DFT results

| Formula | Symmetry | Case | experiment | Theory | Computed band gap [eV] |
|---|---|---|---|---|---|
| cubic manganese selenide | F-43m, #216 | spins alternating (001) planes | MnSe (F-43m): band gap 3.4 eV (film) | r2SCAN | 2.2 |
| CaF2 | Fm-3m | -0.75% uniaxial strain along [110] | unstrained CaF2 (Fm-3m): band gap 12.5 eV | PBE+D3(BJ) | 7.3 |
| AlF3 | Pm-3m | +1.5% biaxial strain in the (111) plane | unstrained AlF3 (R-3c): band gap 11.0 eV (approximate value) | PBE | 7.5 |
| tetragonal Li2 Sr1 Ta2 Te7 | I4/mmm, #139 | - | - | PBEsol | 0.0 |
| cinnabar-type mercury telluride | - | +0.75% biaxial strain in the (0001) plane | unstrained HgTe (F-43m): band gap 0 eV (a semimetal, at an unstated temperature) | HSE06 | 0.7 |
| orthorhombic ordered PbS0.5Se0.5 | Amm2, #38 | - | PbS0.5Se0.5 (alloy, Fm-3m): band gap 0.33 eV (300 K) | HSE06@PBE | 1.2 |
| orthorhombic ordered AlP0.5As0.25Sb0.25 | Pmm2, #25 | - | - | PBE0@PBE | 1.8 |
| tetragonal Hf3 O9 Pb1 Sr2 | P4/mmm, #123 | - | - | PBE0@PBE | 5.2 |
| spinel CuRh2Se4 | - | +1.6% biaxial strain in the (001) plane | unstrained CuRh2Se4 (spinel, Fd-3m): band gap 0 eV (a metal, no gap) | PBEsol | 0.0 |
| trigonal Co2 Ni1 Si6 | P-3m1, #164 | +2.4% biaxial strain in the (11-20) plane, other dimensions held | - | PBE | 0.0 |
| tetragonal germanium dioxide | I41/amd, #141 | - | GeO2 (rutile, P42/mnm): band gap 4.68 eV (10 K, optical absorption) | LDA | 2.3 |
| trigonal Bi1 Ge1 Sb3 Te7 | P3m1, #156 | +0.75% biaxial strain in the (0001) plane | - | r²SCAN+rVV10 | 0.4 |
| rhombohedral Al2 C3 Nb5 | R-3m, #166 | +0.75% biaxial strain in the (0001) plane | - | PBEsol | 0.0 |
| tetragonal ordered Ge0.5Si0.5O2 | P-421m, #113 | +2.4% biaxial strain in the (001) plane | - | PBE | 2.8 |
| Li2ZrWO6 | R3 | -4.5% biaxial strain in the (0001) plane | - | GW (G₀W₀@PBEsol) | 4.6 |
| monoclinic Ge1 O8 Si2 Zr1 | C2/m, #12 | at 6 GPa | - | HSE06@PBE | 5.2 |